DFT results

At the DFT (PBEsol) level, ordered Cd0.5Zn0.5S0.75Se0.25 [P3m1] (-1.5% isotropic strain within the (0001) plane) shows a computed smallest direct gap of 1.039 eV. At the HSE06@PBE level, WMo2S6 [Cm] (+1.5% uniaxial strain along [010]) shows a computed VBM–CBM gap of 1.30 eV. According to DFT (PBEsol), ordered Hf0.25Ti0.75O2 [Cm] (-3.6% isotropic strain within the (001) plane) has a computed VBM–CBM gap of 3.04 eV. At the HSE06 hybrid DFT level, TiPBr [P3m1] (-1.5% biaxial strain in the (0001) plane, other dimensions held) shows a computed smallest direct gap of 1.954 eV. At the HSE06@PBE level, LaLuTa2O8 [P2] shows a computed VBM–CBM gap of 5.94 eV. According to B3LYP, ScH3O3 [P63/m] has a computed VBM–CBM gap of 6.56 eV. According to DFT (PBEsol), Heusler MnCo2Sb [Fm-3m] (remark: doubtful) has an electronic DOS in a window of about ±0.2 eV centered on the Fermi energy of 0.527 states/eV per atom and a spin polarisation in the vicinity of the Fermi level of -15.09 %. Measurements on SrSe (Fm-3m) find a volume of 30.23 Å³/atom (diffraction). At the DFT (PBE) level, B1 strontium monoselenide shows a volume per atom of 31.1 Å³/atom. According to DFT-LDA, TiB [Pnma] (+4.5% shear strain between [100] and [001]) has an electronic DOS in a window of about ±0.2 eV centered on the Fermi energy of 0.520 states/eV per atom. At the MACE-MPA-0 (machine-learned potential) level, PbSi11 [P3m1] shows a volume per atom of 21.9 Å³/atom. According to DFT (PBE), Pb3Au2O5F2 [I4/mmm] has an electronic DOS in a window of about ±0.4 eV centered on the Fermi energy of 0.140 states/eV per atom. According to r2SCAN+SOC, GePb2C2 [R3m] (P = 1.5 GPa) has an electronic DOS in a window of about ±0.2 eV centered on the Fermi energy of 0.321 states/eV per atom. According to DFT (PBE), an isolated sheet of SnCdTe2 has a hole conductivity effective mass (directional harmonic mean) of 0.803 m_0. At the DFT (PBE) level, Na2S3 [Cmc21] shows a volume per atom of 21.9 Å³/atom. According to HSE06@PBE, LaPb2TaO6 [R-3] has a computed VBM–CBM gap of 4.05 eV. At the r2SCAN meta-GGA level, LaPbAlNbO6 [I-4m2] shows a computed VBM–CBM gap of 0.00 eV.